Computed values

| compound | symmetry | case | theory | remark | result | experiment |
|---|---|---|---|---|---|---|
| Cu3CoSc4 | No. 123 | ε_biax = -3.6% in the (001) plane, all other strains zero | DFT-PBEsol | - | density of states within about 0.2 eV of the Fermi level 0.720 states/eV per atom; spin polarisation near the Fermi level -0.53 %; magnetocrystalline anisotropy (positive for an easy axis) 0.001 meV/atom; magnetocrystalline anisotropy per volume (positive for an easy axis) 0.009 MJ/m³; orbital moment of the most magnetic element 0.020 μB; mean in-plane stress, positive in tension -9.507 GPa | - |
| Hf2W2SSe7 | P3m1 | - | rev-vdW-DF2 | - | volume 22.1 Å³ per atom | - |
| MnCs3O4 | No. 121 | in the Cs3ReO4 lattice | PBEsol+U | doubtful | hole mass (harmonic mean over directions) 4.667 m_e | - |
| SnPbS2 | No. 38 | -0.5% (001) biaxial strain | r2SCAN+rVV10 | - | hole mass (harmonic mean over directions) 0.211 m_e; energy relative to the unstrained cell 0.507 meV/atom; mean in-plane stress, positive in tension -0.662 GPa | - |
| ordered Sr0.5Ca0.5O | No. 164 | - | AM05 | doubtful: it includes the strain energy of another functional's geometry | energy relative to the P-3m1 order with 25% unlike pairs 0.619 meV/atom | - |
| ScAlNa2Te4 | No. 10 | - | mBEEF | - | mean electron mass 0.36 electron masses | - |
| brannerite-type zinc metavanadate | No. 12 | uniaxial strain ∥ [001]: +2% | vdW-DF-cx | - | calculated band gap 2.35 eV | unstrained ZnV2O6 (C2/m): band gap = 2.09 eV (powder, diffuse reflectance) |
| Ag2YbLiSb2 | No. 164 | +3% (0001) biaxial strain | DFT-r2SCAN | - | lattice constant a 4.727 Å; lattice constant c 7.120 Å; density 7.704 g/cm³; mean distance to the nearest neighbour 2.915 Å; shortest distance from Li to its first shell of neighbours 2.946 Å; longest distance from Li to its first shell of neighbours 2.946 Å | - |